DFT results

[revPBE] Hf3SeS5, ultrathin sheet: calculated bandgap = 1.1 eV
[rSCAN] CdCl2 (space group Pnnm, #58), (001) facet, 9.7 Å thin film: calculated bandgap = 3.0 eV [measured: bulk CdCl2 (phase not stated): band gap 6.7 eV (35 K, approximate, onset of interband transition above exciton peak, reflectance)]
[DFT (LDA)] NiLiO2 (space group C2/m, #12), (100) facet, 7.1 Å thin film: calculated bandgap = 0.0 eV [measured: bulk NiLiO2 (R-3m): band gap 0.4 eV (powder)]
[DFT (LDA)] 4H-ZnSe, (10-10) facet, 6.9 Å thin film: calculated bandgap = 1.5 eV [measured: bulk ZnSe (phase not stated): band gap 2.7 eV (300 K, direct; zincblende and wurtzite not distinguished)]
[DFT-r2SCAN] chalcopyrite CdGeAs2, (110) facet, 12.6 Å thin film: calculated bandgap = 0.8 eV [measured: bulk CdGeAs2 (chalcopyrite, I-42d): band gap 0.53 eV (298 K)]
[DFT-PBE] Pt2Ir (space group Immm, #71), (001) facet, 4.2 Å thin film: calculated bandgap = 0.0 eV
[HSE06@PBE] zinc-blende GaAs (space group F-43m), (110) surface, 18.4 Å film: calculated bandgap = 1.5 eV [measured: bulk GaAs (zincblende, F-43m): band gap 1.42 eV (300 K, spectroscopic ellipsometry)]
[HSE06@PBE] α-PbO2-type GeO2, (100) facet, 8.6 Å thin film: calculated bandgap = 3.6 eV [measured: bulk GeO2 (rutile, P42/mnm): band gap 4.68 eV (10 K, optical absorption)]
[DFT (LDA)] AlSc2YN4 (space group R3m, #160), (11-20) facet, 7.9 Å thin film: calculated bandgap = 0.6 eV
[DFT (LDA)] MoSeTe (space group P-3m1, #164): calculated bandgap = 0.3 eV
[PBE+D3] chalcopyrite CuAlS2 (space group I-42d), (110) surface, 3.8 Å film: calculated bandgap = 2.6 eV [measured: bulk CuAlS2 (I-42d): band gap 3.5 eV (optical absorption and thermoreflectance)]
[DFT-PBEsol] Ge3N4 (space group I-43d, #220): calculated bandgap = 1.9 eV
[DFT (LDA)] monoclinic ZrO2 (space group P21/c): calculated bandgap = 3.4 eV [measured: band gap 5.5 eV]
[B3LYP] ScNbO4 (space group Cmmm): calculated bandgap = 3.9 eV [measured: ScNbO4 (P2/c): optical gap 4.8 eV (from a fit with excitons, not a Tauc plot, at room temperature, by diffuse reflectance, on a powder)]
[DFT-HSE06] In3TeSeS (space group Cm, #8), ultrathin sheet, 1L nanosheet: calculated bandgap = 2.3 eV
[PW91] MnP-type PtSi, (001) facet, 8.9 Å thin film: calculated bandgap = 0.0 eV [measured: bulk PtSi (B31, Pnma): band gap 0 eV (a metal, no gap)]
[DFT-PBE] SnTiS2Se2 (space group Cm, #8), ultrathin sheet, 2L: calculated bandgap = 0.0 eV
[DFT-HSE06] CuScS2 (space group P3m1, #156), (11-20) facet, 9.4 Å thin film: calculated bandgap = 2.1 eV [measured: bulk CuScS2 (P3m1): band gap 2.05 eV (powder, diffuse reflection spectroscopy)]
[DFT-PBE] GaCsS2-mC16, (001) facet, 8.3 Å thin film: calculated bandgap = 2.6 eV
[DFT-r2SCAN] fluorite CaF2, (111) facet, 18.8 Å thin film: calculated bandgap = 7.6 eV [measured: bulk CaF2 (Fm-3m): band gap 12.0 eV (298 K)]
[DFT-PBE] Zr2CaBaO6 (space group P4/mmm, #123): calculated bandgap = 3.3 eV
[DFT-PBE] Sc2InGaN4 (space group Cmmm): calculated bandgap = 0.4 eV
[optB88-vdW] Zr2SrBaO6 (space group P4/mmm, #123): calculated bandgap = 3.2 eV
[DFT-r2SCAN] Al3BiAsSb (space group P3m1), (11-20) surface, 8.6 Å film: calculated bandgap = 1.0 eV